Q: What does r2SCAN give for BaSe3 (P-421m) (+1.2% [100] uniaxial strain)?
A: The unit cell dimension c is 4.275 Å, the crystal density is 5.342 g/cm^3, the average nearest-neighbor distance is 2.629 Å, the shortest Se–neighbor distance in the first coordination shell is 2.382 Å, the longest Se–X distance (X = first-shell neighbor) is 2.382 Å and the mean ε_trans is -0.406 %.
In the lab, unstrained BaSe3 (BaS3 type, P-421m) shows a density of 5.52 g/cm³ (X-ray powder diffraction). In the lab, unstrained BaSe3 (P-421m) shows a = 7.287, c = 4.252 Å (single crystal, single-crystal X-ray diffraction).